compound & symmetry & case & method & remark & result & expt. \\
\hline
YSc4N5 & I4/m & (110) surface, 15.3 Å film & LAK & doubtful: it includes the strain energy of another functional's geometry & E_surf 1.99 J m⁻² & - \\
hexagonal Ba2CsI2P & P-6m2, no. 187 & tellurium substitutional on iodine (Te_I), 1 of 8 replaced & SevenNet-l3i5 (machine-learned potential) & - & substitutional energy 0.89 eV & - \\
orthorhombic MoTe4W & Pmn21, no. 31 & nanosheet, 2-layer-thick film & PBE+D3(BJ) & - & average nearest-neighbor distance 2.740 Å; thickness between the outermost atoms 11.00 Å; average layer spacing d_avg 6.840 Å & - \\
tetragonal tungstia & P4/ncc, no. 130 & - & DFT-PBEsol & - & lattice constant a 5.272 Å; c lattice constant 7.832 Å; ρ_calc 7.074 g cm⁻³; average nearest-neighbor distance 1.837 Å; minimum atomic pair distance r_min 1.772 Å & a = 5.288, c = 7.863 Å (diffraction); WO3 (P21/c): density = 7.16 g/cm³ (specific gravity) \\
orthorhombic CoPRe (010) surface & Pnma, no. 62 & 5.6 Å slab & DFT-PBEsol & - & vacuum work function 5.19 eV & - \\
2H ε-gallium monoselenide & - & nanosheet, 4-layer-thick film & HSE06@PBE & - & IP 5.53 eV & GaSe (P-6m2): ionisation energy = 5.4 eV (ultraviolet photoemission in ultrahigh vacuum) \\
rhombohedral GeSb2Se2Te2 & R3m, no. 160 & - & PW91 & doubtful: the gap is so narrow that the bands may be inverted & average electron effective mass 0.13 mₑ & - \\
ullmannite (nickel antimonide sulfide) & - & - & DFT-PBE & - & density of states N(E) averaged over approximately E_F ± 0.4 eV 0.463 states/eV per atom & - \\